C18H12Br2F4N2 (P-1): calculated and measured properties

### Volume
| source | value | notes |
|---|---|---|
| r2SCAN+rVV10 | 11.3 Å³/atom | calculated |
| expt. | 11.83 Å³/atom | 100 K, diffraction |